| Compound | Symmetry | Case | Theory | Remark | Result | experiment |
|---|---|---|---|---|---|---|
| rhombohedral TlGaSSe | R3m | - | PBE+D3(BJ) | - | volumetric mass density 6.285 g/cm³; mean nearest-neighbor separation 2.536 Å; lattice constant a 3.842 Å; mean distance between the thallium site and the 4 closest atoms 2.671 Å | - |
| NiCuAl3 | P3m1 | - | DFT-PBEsol | - | volume per atom 14.0 A^3/atom | - |
| VPtS4 | P2/m | - | rev-vdW-DF2 | - | volume per atom 18.1 A^3/atom | - |
| monoclinic FeCoB | Cm | - | PET-OMat-S (machine-learned potential) | - | E_f -0.29 eV/atom | - |
| Ag4MnVO6 | C2/c | - | PBE+U | - | lattice constant a 5.596 Å; b 9.316 Å; c 12.83 Å; ∠(a, c) of the conventional cell 100.1 deg | - |
| orthorhombic ordered Ta0.25Nb0.75Co3 | Pmm2 | - | DFT-PBEsol | - | DOS near E_F (about ±0.4 eV) 1.076 states/eV per atom | - |
| CdB2CGe | Ima2 | at 9 GPa | DFT-PBE | - | volume per atom 12.9 A^3/atom | - |
| monoclinic La2Mn3Ir3Ge4 | P2/m | -1.5% (001) biaxial strain | MACE-MPA-0 (machine-learned potential) | - | volume per atom 17.4 A^3/atom | - |
| hexagonal BAs | P63/mmc | - | DFT (LDA) | - | volume per atom 17.6 A^3/atom | BAs (F-43m): volume 13.63 Å³/atom (diffraction) |
| trigonal Ti5NbN6 | P-3m1 | - | MACE-MPA-0 (machine-learned potential) | without LO-TO splitting | ω_max(Γ) 567 1/cm | - |
| In5AlP2As4 | Pm | - | DFT-PBE | - | lattice constant a 7.396 Å; b 4.256 Å; c 10.45 Å; volumetric mass density 4.859 g/cm³; mean nearest-neighbor separation 2.574 Å; ∠(a, c) of the conventional cell 90.00 deg | - |
| monoclinic ThCN | C2/m | +2% biaxial (100) strain at constant perpendicular cell length | hybrid DFT (HSE06) | - | computed bandgap energy 2.79 eV | - |
| orthorhombic TeSe3 | Fmmm | - | DFT-PBEsol | doubtful: it relaxed to a cell whose proportions differ from the given one's by over 8% | DOS near E_F (about ±0.4 eV) 0.518 states/eV per atom; total-energy difference E − E(ordered Cmmm) 14.81 meV atom⁻¹ | - |
| CaH2O2 | - | nanosheet, -3% in-plane biaxial strain | PET-OMat-S (machine-learned potential) | without LO-TO splitting | ω_max(Γ) 3817 1/cm | - |
| monoclinic ZrMoO5 | Pm | +2% biaxial (010) strain at constant perpendicular cell length | DFT-PBE | - | computed lowest direct band-gap energy E_dir 1.415 eV | - |
| trigonal GeBi4Te7 | P-3m1 | - | r2SCAN+rVV10 | without LO-TO splitting | ω_max(Γ) 152 1/cm | - |
| NaCaSb | P4/nmm | - | RPBE | - | computed lowest direct band-gap energy E_dir 1.360 eV | - |
| orthorhombic ordered Sn0.125Si0.875 | Amm2 | - | DFT-PBEsol | - | volume per atom 21.6 A^3/atom | - |
| w-BN | P63mc | +1.5% biaxial strain in the (0001) plane | DFT-PBEsol | - | lattice constant a 2.580 Å; c 4.198 Å; volumetric mass density 3.405 g/cm³; mean nearest-neighbor separation 1.573 Å; shortest bond length from N to its first coordination sphere 1.573 Å; d_max from N to its first coordination shell 1.580 Å | unstrained BN (wurtzite, P63mc): a = 2.55 Å (300 K), density 3.48 g/cm³ (300 K) |
| cubic perovskite PbTiO3 | - | Pmmm initial structure | DFT (LDA) | doubtful: it includes the strain energy of another functional's geometry | E_f -2.61 eV/atom | PbTiO3 (macedonite, P4mm): formation enthalpy -1198.7 kJ/mol, or -2.4847 eV/atom (298.15 K) |
| ScAlO3 | R3m | - | DFT (LDA) | - | computed bandgap energy 3.99 eV | - |
| cubic LiNiAl2 | Fm-3m | - | MS2 | - | DOS near E_F (about ±0.2 eV) 0.246 states/eV per atom; avg. Fermi velocity v_F 9.405 10⁵ m/s | - |
| orthorhombic Mo2C | Pbcn | uniaxial [100] strain of +1.5% | PET-MAD-S 1.6 (machine-learned potential) | - | energy difference ΔE with respect to the unstrained lattice 1.863 meV atom⁻¹; uniaxial stress (+ tensile, − compressive) 3.070 GPa | - |
| In2CN | R-3m | on the lattice of Sc2CN | RPBE | - | computed bandgap energy 0.00 eV | - |
| orthorhombic PbHg2Zn2S5 | Imm2 | fixed CdHg2Zn2S5 cell | DFT-PBE | - | m_e* 0.44 mₑ | - |
| cubic In2Cu | Fm-3m | - | DFT-PBE | - | DOS near E_F (about ±0.2 eV) 0.337 states/eV per atom; avg. Fermi velocity v_F 12.70 10⁵ m/s; Hill-averaged shear modulus G_H 27.85 GPa; Young's modulus (Voigt–Reuss–Hill average) 72.43 GPa; elastic stiffness constant C11 97.78 GPa; elastic stiffness constant C12 41.79 GPa | - |
| rhombohedral LiBiO3 | R-3c | - | MACE-MPA-0 (machine-learned potential) | - | Hill-averaged shear modulus G_H 50.55 GPa; Young's modulus (Voigt–Reuss–Hill average) 130.6 GPa; elastic stiffness constant C11 179.9 GPa; elastic stiffness constant C12 76.35 GPa; elastic stiffness constant C13 70.34 GPa; elastic stiffness constant C33 153.0 GPa | - |
| Cu7Al2Ga2 | P-6m2 | +1% uniaxial strain along [1-100] | DFT-PBE | - | lattice constant a 4.183 Å; c 10.08 Å; volumetric mass density 6.991 g/cm³; mean nearest-neighbor separation 2.446 Å; shortest bond length from Ga to its first coordination sphere 2.415 Å; d_max from Ga to its first coordination shell 2.873 Å | - |
| hexagonal Li8CoSe6 | P63cm | - | DFT-PBE | not the ground state | E_f -0.94 eV/atom | - |
| trigonal K2PtC2 | P-3m1 | - | DFT-PBEsol | - | lowest ω_opt(Γ) (< 0 if imaginary) 54.19 1/cm | - |
| NaNbS2 | P63/mmc | -3% biaxial strain in the (10-10) plane | DFT-PBEsol | - | volume per atom 16.9 A^3/atom | unstrained NaNbS2 (P63/mmc): volume 17.81 Å³/atom (diffraction) |
| orthorhombic LiH2N | Pccn | - | PBE+D3(BJ) | - | volumetric mass density 1.344 g/cm³; mean nearest-neighbor separation 1.287 Å; lattice constant a 3.329 Å; b 3.736 Å; c 9.129 Å; shortest distance between lithium and a neighbouring atom 2.061 Å | LiH2N (tetragonal, I-4): density 1.178 g/cm³ |